Calculated properties

LDA run on In3Ga2PAs4 (Cm) finished: computed energy gap between occupied and unoccupied states = 0.000 eV
MACE-MPA-0 (machine-learned potential) run on PtNiTe2 (P-3m1) finished: formation enthalpy = -0.2 eV/atom
PW91 run on rhombohedral Co3InSnS2 (R-3m), Bi substituting for Sn, 1 in 4 finished: computed energy gap between occupied and unoccupied states = 0.000 eV
r2SCAN run on trigonal Si3GeSn2(11-20) (P3m1), 8.2 Å film, hydrogen-capped finished: surface formation energy with respect to the bulk and H2 molecules = 0.002 J/m²
LDA run on hexagonal BN (P-6m2) finished: computed electronic band gap = 4.2 eV [expt.: optical gap = 6.04 eV (deep-UV cryogenic micro-photoluminescence of the exciton)]
r2SCAN run on TiN, neutral Ti-site vacancy, 32-atom cell finished: mean outward relaxation of the nearest neighbours around the defect = 0.048 Å, maximum atomic displacement in the host lattice = 0.064 Å
revPBE run on In5GaP3As3 (Cm) (remark: doubtful: the gap is so narrow that the bands may be inverted) finished: average electron effective mass = 0.03 m0
r2SCAN run on tetragonal BaCaW2O8 (I-4), Y substituting for Ca, 1 in 4 finished: net spin magnetization integrated over the cell = 1 μ_B, largest atomic spin magnetic moment = 0.146 μ_B
HSE06@PBE run on PbFCl-type BaFI(100), 4.6 Å film finished: computed electronic band gap = 5.0 eV
PET-OMat-S (machine-learned potential) run on trigonal Ti2Nb2MnFe7 (P3m1) finished: mean atomic volume = 13 Å³ per atom
r2SCAN run on In6As5Sb (Pm), neutral In vacancy (site 3 of 6), 24-atom cell finished: mean outward relaxation of the nearest neighbours around the defect = -0.195 Å, maximum atomic displacement in the host lattice = 0.266 Å
PBE run on AlBP2 (P-4m2) (remark: doubtful: the cell and its end members may not have kept one structure) finished: mixing energy relative to BP and AlP in the F-43m structure = 262.5 meV atom⁻¹